{"compound": "Mg3Zn2O5", "space_group": "R-3m", "system": "+1.5% uniaxial strain along [0001]", "method": "rigid-ion Morse (force field)", "volume per atom [Å³ per atom]": 9.4}
{"compound": "InLiCs2I6", "space_group": "#123", "method": "PBE+D3(BJ)", "remark": "doubtful", "density of electronic states g(E) within roughly 0.2 eV on either side of the Fermi level [states/eV per atom]": 0.158}
{"compound": "Ga7AlP3As5", "space_group": "Cm", "system": "+3% uniaxial strain along [001]", "method": "GFN1-xTB (tight binding)", "volume per atom [Å³ per atom]": 23.4}
{"compound": "BiSbTe3", "system": "sheet, uniaxially strained in-plane by -0.75%, normal to a shortest lattice vector", "method": "PBE+D4", "E_strained − E_unstrained [meV/atom]": 0.325, "σ_2D (uniaxial, tensile positive) [N/m]": -0.418}
{"compound": "W3Se5S", "system": "sheet, +1% in-plane biaxial strain", "method": "revPBE", "remark": "doubtful", "E_vac − E_VBM [eV]": 5.04}
{"compound": "Bi2AuAgK4", "space_group": "#12", "system": "(100) in-plane biaxial strain of -1%", "method": "PBE", "directionally averaged hole effective mass (harmonic mean) [mₑ]": 1.175, "E_strained − E_unstrained [meV/atom]": 0.622, "mean in-plane stress σ_∥ (positive = tensile) [GPa]": -0.235}
{"compound": "AlSn2", "space_group": "#139", "system": "-3% strain applied along the [110] axis", "method": "PBE", "volume per atom [Å³ per atom]": 24.5}
{"compound": "GeSiC2", "space_group": "#115", "system": "(001)-plane biaxial strain: -2.25%, cell clamped out of plane", "method": "GLLB-SC", "electron effective mass [mₑ]": 0.31}
{"compound": "orthorhombic PbCsBr3", "space_group": "#62", "method": "PBEsol", "lattice constant a [Å]": 9.690, "lattice constant b [Å]": 4.548, "c [Å]": 16.67, "density [g/cm3]": 5.242, "mean nearest-neighbour distance [Å]": 3.087, "minimum Pb–neighbor distance d_min [Å]": 2.859, "measured": "a = 8.258 Å (powder XRD, on the paper's own axes), density 4.87 g/cm³ (orthorhombic, 300 K)"}
{"compound": "rock-salt LaS", "space_group": "Fm-3m", "system": "+2% biaxial strain in the (001) plane", "method": "r2SCAN", "density of electronic states g(E) within roughly 0.2 eV on either side of the Fermi level [states/eV per atom]": 0.580, "mean Fermi velocity ⟨v_F⟩ [10⁵ m/s]": 6.926, "E_strained − E_unstrained [meV/atom]": 12.99, "mean in-plane stress σ_∥ (positive = tensile) [GPa]": 3.904}
{"compound": "MnFePt6", "space_group": "P4/mmm", "system": "+1.5% uniaxial strain along [110]", "method": "r2SCAN", "density of electronic states g(E) within roughly 0.2 eV on either side of the Fermi level [states/eV per atom]": 0.639, "spin polarization ratio near the Fermi energy [%]": 6.15, "maximum spin magnetic moment on a single atom [Bohr magnetons]": 4.092, "E_strained − E_unstrained [meV/atom]": 2.632, "σ (uniaxial, tension positive) [GPa]": 3.516}
{"compound": "wurtzite GaN", "space_group": "#186", "method": "HSE06@PBE", "theoretical E_g (direct) [eV]": 3.199, "measured": "band gap 3.34 eV"}